DFT results

At the LDA level, FeCoB₂ in Pmc2₁ shows a magnetic moment of 0.22 μ_B/atom. At the PBEsol level, MnNbP₂ in P3̄m1 shows a magnetic moment of 0.43 μ_B/atom. At the PBEsol level, ErZnPb in F4̄3m (ε_biax = +3% in the (001) plane, all other strains zero) (remark: not the ground state) shows a magnetic moment of 0.78 μ_B/atom. At the MS2 level, Co₆TiSiGe₅ in P6mm shows a magnetic moment of 0.07 μ_B/atom. At the PBE+D3(BJ) level, W₃VS₇Se in P3m1 (ε_biax = +2.4% in the (0001) plane, all other strains zero) shows a magnetic moment of 0.06 μ_B/atom. At the LDA level, Ti3Pb3S2O2 in C2 shows a magnetic moment of 0.00 μ_B/atom. At the PBE level, MnFeCo₂ in P4/mmm shows a magnetic moment of 2.24 μ_B/atom. At the PBEsol level, TiV₂NbO₈ in Cmmm (-1.5% (001) biaxial strain) shows a magnetic moment of 0.25 μ_B/atom. At the WC level, CoNi₃B₂ in Fmm2 (uniaxial strain ε = +2% along [001]) shows a magnetic moment of 0.11 μ_B/atom. According to vdW-DF, a two-dimensional structure of vanadium ditelluride has a magnetic moment of 0.43 μ_B/atom. According to PBEsol, Cr₂OSe in R3̄m has a magnetic moment of 1.88 μ_B/atom. At the rev-vdW-DF2 level, ReCl6 in R-3 (at 2 GPa) shows a magnetic moment of 0.14 μ_B/atom. According to SCAN, perovskite strontium cobaltite has a magnetic moment of 0.55 μ_B/atom. When SrCoO3 (Pm-3m) is measured, the saturation moment per atom is 0.5 μB (cubic perovskite). According to revPBE, PdFe₅ in P6̄m2 has a magnetic moment of 2.19 μ_B/atom. According to r2SCAN, AuCrO₂ in C2/m has a magnetic moment of 0.00 μ_B/atom. According to AM05, ScMn₂Sb₂ in P3̄m1 (-1.2% (0001) biaxial strain) has a magnetic moment of 0.00 μ_B/atom. According to LDA (VWN), MnFePt₂ in I4̄m2 (ε = -1.5% along [001], all other strain components zero) has a magnetic moment of 0.12 μ_B/atom. At the optB88-vdW level, Co3HgC in Pm-3m shows a magnetic moment of 0.22 μ_B/atom. According to PBEsol, ferrous sulfate in Pnma has a magnetic moment of 0.67 μ_B/atom. At the r2SCAN level, Bi₂RuAlO₆ in C2/m (P = 3 GPa) (remark: doubtful) shows a magnetic moment of 0.10 μ_B/atom. At the PBE level, iron selenide in R3̄m shows a magnetic moment of 0.00 μ_B/atom. According to optB88-vdW, L12 FePt₃ (remark: not the ground state) has a magnetic moment of 1.05 μ_B/atom. In experiments on FePt3 (disordered fcc, Fm-3m), the saturation moment per atom is 1 μB (disordered by cold working, low temperature). At the optB86b-vdW+U level, MnAl2O4 spinel in Fd-3m (remark: not the ground state) shows a magnetic moment of 0.71 μ_B/atom. According to PBEsol, BaSrRuTiO₆ in I4̄m2 has a magnetic moment of 0.20 μ_B/atom.